At the LDA level, AlB2GaSb4 in Pmm2 (under biaxial strain of +3% in the (001) plane) shows a volume of 23.3 Å³ per atom.
According to LAK, Ba2OS in R-3m has a volume of 27.4 Å³ per atom.
At the N12 level, GaTaV in Imma shows a volume of 14.9 Å³ per atom.
At the GGA-PBEsol level, AlLuMgO4 in Imma shows a volume of 11.5 Å³ per atom.
At the GGA-PBEsol level, Ir6WZr in P-6m2 shows a volume of 14.7 Å³ per atom.
According to rev-vdW-DF2, Al2O6SnZn in P-3m1 (under biaxial strain of +2.4% in the (0001) plane) has a volume of 11.3 Å³ per atom.
According to PET-OMAD-S (machine-learned potential), Li3Zn in Pm-3m has a volume of 16.1 Å³ per atom.
At the optPBE-vdW level, As2Nb in C2/m (under biaxial strain of +1% in the (001) plane) shows a volume of 19.0 Å³ per atom. When unstrained As2Nb (C2/m) is measured, the volume is 18.01 Å³/atom (295 K, diffraction).
According to GGA-PBEsol, AlAsGaN in P3m1 (under an applied pressure of 3 GPa) has a volume of 16.0 Å³ per atom.
According to LAK, TiMoC in Cm has a volume of 12.9 Å³ per atom.
At the r²SCAN level, PbO in I4/m shows a volume of 23.9 Å³ per atom. Experiment gives PbO (P4/nmm) a volume of 19.83 Å³/atom (295 K, diffraction).
According to r²SCAN, ZnTe in P6422 (-2.4% biaxial strain in the (11-20) plane) has a volume of 25.2 Å³ per atom. In experiments on unstrained ZnTe (F-43m), the volume is 28.08 Å³/atom (diffraction).
According to PET-MAD-S 1.6+D3(BJ) (machine-learned potential), AsAu2Ca4P in P2/m has a volume of 26.5 Å³ per atom.
At the GGA-PBEsol level, Ca2Sb in P4/nmm shows a volume of 30.3 Å³ per atom. As measured, Ca2Sb (I4mm) has a volume of 30.04 Å³/atom (diffraction).
At the HSE06 level, Cd3Se3TeZn in Cm (uniaxial [100] strain of +1.5%) shows a volume of 29.1 Å³ per atom.
According to r2SCAN0, S2Sn in I4/mcm has a volume of 22.4 Å³ per atom.
According to GGA-PBEsol, NaAgAl2S4 in I-4 (-2% biaxial strain in the (001) plane) has a volume of 21.4 Å³ per atom.
According to GGA-PBEsol, Nb5Ni in Cmmm has a volume of 16.3 Å³ per atom. Measurements on Nb5Ni (Fd-3m) find a volume of 16.44 Å³/atom (diffraction).
According to PET-OMAD-S (machine-learned potential), CuMoZn2 in P4/mmm has a volume of 13.3 Å³ per atom.
According to r²SCAN, alpha-CTa2 in P-3m1 has a volume of 13.8 Å³ per atom. As measured, it has a volume of 13.77 Å³/atom (293 K, diffraction).
At the SCAN+rVV10 level, AlCZr3 in Pm-3m shows a volume of 18.3 Å³ per atom.
According to r²SCAN, Lu3NbO7 in Cmcm has a volume of 12.5 Å³ per atom.
According to r2SCAN+SOC, BiCu2LiS4 in I-42m has a volume of 20.9 Å³ per atom.
According to LDA, Al4NSb3 in I-42m has a volume of 22.1 Å³ per atom.